Al2Co2FeTi [P3m1] was studied in r²SCAN, where its average volume per atom equals 11.7 Å³ per atom.
Within HSEsol, ThTe2Se [P21/m] is found to have an average volume per atom of 33.1 Å³ per atom.
Within r²SCAN+U+rVV10, vanadium(III) bromide [C2/m] is found to have an average volume per atom of 27.7 Å³ per atom.
AgNaS [Cmcm] was studied in r²SCAN+rVV10, where its average volume per atom equals 20.3 Å³ per atom.
Within HSE, cubic cesium iodide is found to have an average volume per atom of 50.2 Å³ per atom. In the lab, it shows a volume of 47.62 Å³/atom (diffraction).
Within r²SCAN, Hg2MgCa6 [Immm] is found to have an average volume per atom of 34.0 Å³ per atom.
RbAuI4 [P21/c] was studied in HSE, where its average volume per atom equals 45.3 Å³ per atom.
Within r²SCAN+rVV10, SnLu2Te4 [Pnma] is found to have an average volume per atom of 32.3 Å³ per atom.